Computed values

[PBE+D3(BJ)] ordered Hf0.5Zr0.5Cl4 (No. 3): volume = 27.3 Å³/atom
[DFT (PBEsol)] TaRuCo2 (No. 123): bulk modulus = 283 GPa
[TPSS] NaPt3Al (No. 191), -1% uniaxial strain along [0001]: calculated band gap = 0.00 eV
[PBEsol+D3] CuInSe2 (No. 115), -1% biaxial strain in the (001) plane: volume = 23.9 Å³/atom [experiment: unstrained CuInSe2 (I-42d): volume 24.26 Å³/atom (diffraction)]
[DFT (PBE)] tetragonal Ruddlesden-Popper Sr3Hf2O7 (I4/mmm), -2.4% uniaxial strain along [110]: lattice constant a = 4.101 Å, lattice constant c = 21.12 Å, density = 6.846 g/cm³, mean distance to the nearest neighbour = 2.190 Å, shortest distance from Hf to its first shell of neighbours = 2.051 Å, longest distance from Hf to its first shell of neighbours = 2.099 Å
[r²SCAN+D3(BJ)] hcp Ag (No. 194): density of states within about 0.2 eV of the Fermi level = 0.277 states/eV per atom, mean Fermi velocity = 13.77 10⁵ m/s
[DFT (PBE)] W6Cr7 (R-3m), -1.5% biaxial strain in the (0001) plane: volume = 13.5 Å³/atom
[DFT (PBE)] rocksalt CaO, +2% biaxial strain in the (001) plane: density = 3.193 g/cm³, mean distance to the nearest neighbour = 2.394 Å, shortest distance from Ca to its first shell of neighbours = 2.394 Å, longest distance from Ca to its first shell of neighbours = 2.468 Å, strain normal to the (001) plane = -1.064 % [experiment: unstrained CaO (Fm-3m): density 3.37 g/cm³ (298 K)]
[rSCAN] CdZnSSe (No. 156), -1% biaxial strain in the (0001) plane: calculated band gap = 1.54 eV [experiment: Cd0.5Zn0.5S0.5Se0.5 (wurtzite, P63mc): band gap 2.43 eV (film, 300 K, optical transmission)]
[PW91] AuInSe2 (No. 156): volume = 29.6 Å³/atom
[DFT (PBEsol)] Tl6ClBr5 (No. 12) (remark: doubtful): electron effective mass = 0.19 m_e
[DFT (PBEsol)] InGa2AlO6 (R3) (remark: doubtful: it includes the strain energy of another functional's geometry): formation energy = -2.11 eV/atom
[MACE-MPA-0 (machine-learned potential)] V3PtZn8 (No. 123) (remark: not the ground state): bulk modulus = 130 GPa
[DFT (PBE)] AgCuAu2Sn2 (Cmcm), +2.4% biaxial strain in the (001) plane (remark: doubtful): energy relative to the unstrained cell = 6.610 meV/atom
[DFT (PBE)] SrSc2TiO6 (No. 44): electron effective mass = 3.61 m_e
[DFT (PBEsol)] Cs2AuF4 (No. 139), +2.4% biaxial strain in the (001) plane: density of states within about 0.2 eV of the Fermi level = 0.318 states/eV per atom, energy relative to the unstrained cell = 2.539 meV/atom, mean in-plane stress, positive in tension = 1.161 GPa
[r2SCAN meta-GGA] Pb2ZrTiO6 (No. 160) (remark: doubtful: it includes the strain energy of another functional's geometry): energy relative to the P4/mmm structure = -47.94 meV/atom
[DFT (PBEsol)] HfZrTi2O8 (Pm), +2% uniaxial strain along [001]: volume = 18.7 Å³/atom
[DFT (PBE)] Zr3NiGe3 (No. 12): lattice constant a = 10.04 Å, lattice constant b = 3.933 Å, lattice constant c = 13.29 Å, β of the conventional cell = 109.8 °
[DFT (PBE)] cubic GaSb, on the lattice of AlSb (remark: without LO-TO splitting): highest zone-center phonon = 207 cm-1 [experiment: unstrained GaSb (zinc blende, F-43m): highest zone-centre phonon 225.6 cm⁻¹ (Raman scattering)]
[r2SCAN meta-GGA] Cu8O3S (No. 111), +2% uniaxial strain along [110]: calculated band gap = 0.90 eV
[DFT (PBE)] ordered Zr0.5Ti0.5O2 (No. 31), +2% biaxial strain in the (001) plane, other dimensions held: electron effective mass = 1.01 m_e
[AM05] 6H-SiC (remark: doubtful: the k-points may have missed a band edge, or a crossing of bands): electron effective mass = 0.49 m_e [experiment: electron mass 0.69 m_e (6H)]
[Tersoff (force field)] ordered Si0.125Ge0.875 (No. 215), -1% biaxial strain in the (110) plane: volume = 21.9 Å³/atom
[DFT (PBE)] Ge2BiSb3S8 (No. 21): volume = 23.9 Å³/atom
[DFT (PBE)] Cu2TaNbS6 (Pmc21), +1.6% uniaxial strain along [010], other dimensions held: electron effective mass = 1.04 m_e
[DFT (PBE)] HfNb2TaSi4 (No. 25): volume = 16.4 Å³/atom
[DFT (PBE)] ordered Mg0.4Zn0.6O (No. 160), -1.6% biaxial strain in the (0001) plane: strain normal to the (0001) plane = 1.135 %
[SevenNet-0 (machine-learned potential)] K2ZnZrS4 (No. 216): volume = 38.5 Å³/atom
[SevenNet-0 (machine-learned potential)] La2MnCoSi2 (No. 115): lowest optical phonon at the zone centre (negative if imaginary) = 65.28 cm⁻¹
[DFT (PBEsol)] C54 TiSi2 (Fddd), +2% biaxial strain in the (001) plane: longest distance from Ti to its first shell of neighbours = 2.798 Å, strain normal to the (001) plane = -0.609 %
[CHGNet 0.3.0 (machine-learned potential)] BaYCuCoO5 (No. 99), +3% uniaxial strain along [100], other dimensions held: energy relative to the unstrained cell = 5.942 meV/atom, uniaxial stress, positive in tension = 4.540 GPa